{"compound": "tetragonal ordered W0.75Mo0.25O3", "space_group": "I4mm", "system": "+2.4% (001) biaxial strain", "method": "PW91", "remark": "doubtful: the gap is so narrow that the bands may be inverted", "conduction-band effective mass [m_e]": 0.22}
{"compound": "cubic Mg3P2 (magnesium phosphide)", "space_group": "Pn-3m", "method": "PW91", "cell volume per atom [Å³ per atom]": 22.5, "experiment": "volume = 20.75 Å³/atom (diffraction)"}
{"compound": "Ge3Si3N8", "space_group": "P-6", "system": "+2% uniaxial strain along [0001]", "method": "PBEsol", "cell volume per atom [Å³ per atom]": 11.5}
{"compound": "tetragonal intermetallic Co6PtNi", "space_group": "P4/mmm", "method": "EAM (force field)", "bulk modulus K [GPa]": 181}
{"compound": "ZrNb3", "space_group": "Cmmm", "method": "PBEsol", "lattice parameter along the a axis [Å]": 3.298, "cell length b [Å]": 4.778, "length of lattice vector c [Å]": 9.376, "theoretical density [g/cm3]": 8.316, "⟨dNN⟩ [Å]": 2.794, "shortest bond length from Zr to its first coordination sphere [Å]": 2.903}
{"compound": "hexagonal close-packed Al", "system": "+1% biaxial strain in (0001), no Poisson relaxation", "method": "PET-OMat-S (machine-learned potential)", "remark": "without LO-TO splitting", "highest phonon wavenumber at q = 0 (without LO–TO splitting) [cm^-1]": 274}
{"compound": "monoclinic intermetallic Co2Pt2PdNi", "space_group": "C2/m", "method": "PBE", "net magnetic moment μ [μ_B/atom]": 0.93}
{"compound": "spinel MnIn2O4", "system": "+0.75% (001) biaxial strain", "method": "PBE", "cell volume per atom [Å³ per atom]": 13.6}
{"compound": "CaF2-type CoSi2", "method": "LDA", "remark": "without LO-TO splitting", "highest phonon wavenumber at q = 0 (without LO–TO splitting) [cm^-1]": 348}
{"compound": "rhombohedral BiFeO3", "space_group": "R3c", "system": "at 5 GPa", "method": "PBE0", "net magnetic moment μ [μ_B/atom]": 0.00, "experiment": "BiFeO3 (perovskite): saturation moment per atom = 0.01 μB (in a saturating field, 5 K, weak ferromagnetism of canted antiferromagnet, epitaxial film, SQUID magnetometry)"}
{"compound": "WMoS2Se2", "system": "2D form, +2.25% equibiaxial in-plane strain", "method": "PBEsol", "calculated bandgap energy [eV]": 1.18}
{"compound": "hexagonal intermetallic LaPd5", "space_group": "P6/mmm", "system": "+1.5% (0001) biaxial strain", "method": "PBE", "DOS within ~0.2 eV of EF [states/eV per atom]": 0.876, "average in-plane normal stress (+ tensile, − compressive) [GPa]": 2.814}